Computed values

| Formula | Symmetry | Case | observed | Method | Remark | Result |
|---|---|---|---|---|---|---|
| O1-lithium titanium disulfide | - | - | volume 16.03 Å³/atom (diffraction) | MACE-MPA-0 (machine-learned potential) | - | volume 16.0 Å³/atom |
| WHfTe4 | - | sheet | - | MACE-MPA-0 (machine-learned potential) | without LO-TO splitting | highest zone-center phonon 203 cm-1 |
| alpha-trigermanium tetranitride | - | at 8 GPa | - | r2SCAN+D3(BJ) | - | volume 11.8 Å³/atom |
| AlLuO3 | P-3m1 | - | - | RPBE | doubtful: it includes the strain energy of another functional's geometry | formation energy -2.69 eV/atom |
| CSi2 | P3m1 | - | - | BLYP | - | density of states within about 0.4 eV of the Fermi level 0.300 states/eV per atom |
| PtTiSi4 | R-3m | - | - | PBE | - | formation energy -0.35 eV/atom |
| InB3N2P2 | Pmm2 | - | - | PBE+D3(BJ) | - | formation energy 0.27 eV/atom |
| Ta3Zn | Pmm2 | - | - | PBEsol | - | lowest optical phonon at the zone centre (negative if imaginary) -84.49 cm⁻¹ |
| Sb4S3SeTe2 | - | 2D sheet, +4% uniaxial strain along a shortest lattice vector | - | PET-OMat-S (machine-learned potential) | without LO-TO splitting | highest zone-center phonon 239 cm-1 |
| rock-salt rubidium chloride | - | -3% biaxial strain in the (001) plane | unstrained RbCl (Fm-3m): band gap 8.3 eV | GW (G₀W₀@PBE) | - | computed smallest direct gap 7.863 eV |
| ZrNiF6 | Fm-3m | - | - | r2SCAN | - | magnetic moment 0.25 μB/atom |
| strontium disilicide | P-3m1 | - | - | PBE | - | density of states within about 0.2 eV of the Fermi level 0.206 states/eV per atom; mean Fermi velocity 6.129 10⁵ m/s; shear modulus (Hill average) 33.64 GPa; Young's modulus (Hill average) 83.83 GPa; elastic constant C11 122.3 GPa; elastic constant C12 44.49 GPa |
| perovskite barium zirconium trisulfide | Pnma | +2% biaxial strain in the (100) plane | - | r2SCAN | - | longest distance from Ba to its first shell of neighbours 3.394 Å; strain normal to the (100) plane -2.375 % |
| SnSi2O6 | C222 | +2.4% uniaxial strain along [010], other dimensions held | - | PBEsol | - | mean distance to the nearest neighbour 1.659 Å; shortest distance from Si to its first shell of neighbours 1.621 Å; longest distance from Si to its first shell of neighbours 1.628 Å |
| Hf2GeSiO8 | I-4 | - | - | mBJ | doubtful | hole mass (harmonic mean over directions) 1.772 m_e |
| Ge11C | P3m1 | +1.6% biaxial strain in the (0001) plane, other dimensions held | - | r2SCAN | - | mean distance to the nearest neighbour 2.362 Å; shortest distance from C to its first shell of neighbours 1.990 Å; longest distance from C to its first shell of neighbours 1.990 Å |
| Ga2InBi3 | P-3m1 | - | - | PET-OMAD-S (machine-learned potential) | - | formation energy 0.09 eV/atom |
| 4H-zinc monosulfide | - | +0.8% biaxial strain in the (0001) plane | - | PBE | - | energy relative to the unstrained cell 1.089 meV/atom; mean in-plane stress, positive in tension 1.082 GPa |
| WMoO6 | P21 | -2.25% uniaxial strain along [010] | - | PW91 | - | volume 14.0 Å³/atom |
| trilead tetraoxide | P4_2/mbc | +1% uniaxial strain along [100] | unstrained Pb3O4 (minium, P42/mbc): a = 8.815, c = 6.566 Å, density 9.1 g/cm³ (given as specific gravity) | PBEsol | - | lattice constant c 6.658 Å; density 8.788 g/cm³; mean distance to the nearest neighbour 2.189 Å; shortest distance from O to its first shell of neighbours 2.148 Å; longest distance from O to its first shell of neighbours 2.342 Å; mean transverse strain -0.531 % |
| Hf2SrBaO6 | P4/mmm | - | - | PBEsol | - | volume 14.0 Å³/atom |
| GaSc2N3 | P-3m1 | - | - | PBE | - | mean electronic relative permittivity 9.602; long-wavelength refractive index (mean over directions) 3.099 |
| MnInO3 | P6_3/mmc | -2.4% biaxial strain in the (0001) plane | - | PET-OMat-S (machine-learned potential) | not the ground state | energy relative to the unstrained cell 12.59 meV/atom; mean in-plane stress, positive in tension -7.234 GPa |
| Al2B4N5P | Cm | - | - | rVV10 | - | volume 12.4 Å³/atom |
| Ti2CN | Cmmm | +1.2% shear strain between [001] and [100] | - | r2SCAN | - | mean distance to the nearest neighbour 2.125 Å; shortest distance from N to its first shell of neighbours 2.129 Å; longest distance from N to its first shell of neighbours 2.173 Å |
| MoTiS2Se2 | P3m1 | - | - | PBE+D3(BJ) | - | formation energy -0.98 eV/atom |
| NiFe4 | Fmmm | +1% biaxial strain in the (001) plane | - | WC | - | density of states within about 0.2 eV of the Fermi level 1.037 states/eV per atom; spin polarisation near the Fermi level -0.97 %; largest spin moment on one atom 2.474 μB |
| wurtzite zinc telluride | - | - | ZnTe (F-43m): bulk modulus 51 GPa | PBE | - | bulk modulus 43 GPa |
| SiGeO4 | Cmmm | - | - | PBEsol | - | formation energy -2.28 eV/atom |
| Ni2Fe2Mn | P4/mmm | - | - | MEAM (force field) | - | volume 11.7 Å³/atom |
| ZrHfSiGeO8 | I-4 | +3.38% shear strain between [110] and [001] | - | PET-OMAD-S (machine-learned potential) | - | energy relative to the unstrained cell 2.706 meV/atom; shear stress 2.524 GPa |
| Zr2Mo2C3Si | P63mc | -0.75% uniaxial strain along [1-100] | - | r2SCAN | - | lattice constant a 3.189 Å; lattice constant c 23.20 Å; density 7.091 g/cm³; mean distance to the nearest neighbour 2.254 Å; shortest distance from Mo to its first shell of neighbours 2.151 Å; longest distance from Mo to its first shell of neighbours 2.232 Å |